At the r²SCAN+D3(BJ) level, La2InGa (P4/mmm) shows a formation energy per atom of -0.64 eV per atom.
According to PET-OMat-S (machine-learned potential), TlCu2InCl6 (R-3) has a single-crystal elastic constant C44 of 4.35 GPa, a Poisson's ratio νH in the Hill approximation of 0.372, a polycrystalline longitudinal elastic wave velocity vl of 2.603 km s⁻¹, a shear sound speed (polycrystalline) of 1.176 km s⁻¹ and a Debye temperature derived from elastic moduli of 128.9 K.
According to ωB97X, ZrO2 (Pca21) has a calculated Eg of 10.74 eV. Experimentally, ZrO2 (P21/c) has a band gap of 5.5 eV.
According to DFT (PBEsol), Hf3TiO8 (C2/m) (cell parameters taken from Hf3ZrO8) (remark: without LO-TO splitting) has an ω_max(Γ) of 736 1/cm.
According to r2SCAN meta-GGA, W8Hg (I4/mmm) has a softest optical mode frequency at q = 0 (negative if unstable) of 65.03 1/cm.
At the DFT (PBEsol) level, YRuIn5 (P4/mmm) shows a room-temperature resistivity of 17.3 uOhm cm.
According to DFT (PBEsol), Ti3VC2 (R-3m) has a mean density of states in a window of roughly ±0.4 eV centred on EF of 0.680 states/eV per atom, an arithmetic mean of the Voigt and Reuss shear moduli of 69.97 GPa, an E_Hill of 183.4 GPa, a single-crystal elastic constant C11 of 335.6 GPa, a single-crystal elastic constant C12 of 99.54 GPa and a single-crystal elastic constant C13 of 84.64 GPa.
According to r²SCAN+D3(BJ)-ATM, Tl2PdO2 (Cmc2_1) (remark: doubtful: the gap is so narrow that the bands may be inverted) has a CBM effective mass of 0.42 mₑ.
At the DFT (PBEsol) level, Nb2InC (R3m) shows a V/N of 15.4 Å3/atom.
At the r2SCAN meta-GGA level, Hf2Mo (Cmcm) (cell parameters taken from Ta2Mo) shows a calculated Eg of 0.00 eV.
According to r2SCAN meta-GGA, chalcopyrite BeSiN2 (+2% biaxial strain parallel to (110)) has a total energy per atom referenced to zero strain of 11.45 meV per atom and a ⟨σ∥⟩ (tension positive) of 11.00 GPa.
According to DFT (PBEsol), B2 NiMn (Pm-3m) (+0.8% uniaxial strain parallel to [110]) has a softest optical mode frequency at q = 0 (negative if unstable) of 254.9 1/cm.
According to PET-MAD-S 1.6 (machine-learned potential), MoZn3Ga3 (R-3m) has a single-crystal elastic constant C44 of 57.01 GPa, a Poisson's ratio νH in the Hill approximation of 0.234, a polycrystalline longitudinal elastic wave velocity vl of 4.931 km s⁻¹, a shear sound speed (polycrystalline) of 2.906 km s⁻¹ and a Debye temperature derived from elastic moduli of 381.0 K.
According to MACE-MPA-0 (machine-learned potential), Mg2PbSnSe4 (Pmm2) has a V/N of 25.2 Å3/atom.
At the HSE06 hybrid DFT level, Ca3Ga2O6 (I4/mmm) (at 6 GPa) shows a calculated Eg of 3.54 eV.
At the PBEsol+DMFT level, Hf3VN4 (P-6m2) shows a largest lasting magnetic moment of any d shell in the paramagnetic regime of 0.612 Bohr magnetons, a largest instantaneous d-shell magnetic moment of 1.821 Bohr magnetons and a quasiparticle mass renormalisation of 1.364.